Crystal; Space group; System; expt.; Method; Remark; Calculated electronic band gap [eV]
ilmenite LiNbO3; -; (0001) surface plane, 9.5 Å film; bulk LiNbO3 (R3c): band gap 4.0 eV (approximate value); r²SCAN+rVV10; -; 4.50
diaspore (HAlO2); Pnma; (010) surface plane, 5.7 Å film; -; PBE0@PBE; -; 6.95
Ga2AlP3; Imm2; (010) surface plane, 11.7 Å film; -; PBE; -; 1.20
ordered GeS0.75Se1.25; C2; (100) surface plane, 5.1 Å film; -; PBE; -; 1.29
As2Se3; C2/m; sheet, 2 layers; bulk As2Se3 (amorphous): optical gap 1.8 eV (bulk glass); PBE0@PBE; -; 1.80
Al2InGaN2As2; Cmm2; -; -; r²SCAN+rVV10; -; 0.00
Zr; -; (0001) film, about 8 Å thick; -; PBE+SOC; -; 0.00
ordered InP0.4As0.2Sb0.4; R3m; (11-20) surface plane, 4.4 Å film; -; HSEsol; -; 2.04
ordered Ga0.75Al0.25N; Cm; -; Ga0.75Al0.25N (alloy, P63mc): band gap 3.95 eV (film, 106 nm, 300 K, spectroscopic ellipsometry); HSE06@PBE; -; 3.73
ordered Mg0.5Cd0.5S; Cm; -; -; LDA; -; 1.71
layered hexagonal AlN; -; (0001) surface plane, 6.3 Å film; bulk AlN (P63mc): band gap 6.1 eV; HSE06@PBE; -; 4.38
rutile GeO2; P42/mnm; (001) surface plane, 4.3 Å film; bulk GeO2 (rutile, P42/mnm): band gap 4.68 eV (10 K, optical absorption); HSE06@PBE; -; 2.14
Sb8Te7S5; -; sheet; -; PBE+D3; -; 0.85
In3Ga2P3Sb2; Cm; -; -; rSCAN; -; 0.00
B4 MgSe; -; -; MgSe (zincblende, F-43m): band gap 4.0 eV; HSE06@PBE; -; 3.57
Ga4GeS8; C2/m; (110) surface plane, 7.0 Å film; -; PBE+D3(BJ); doubtful: the cells may differ in a second way, such as a distortion that only some of them made, so their differences needn't come from the stated change; 1.89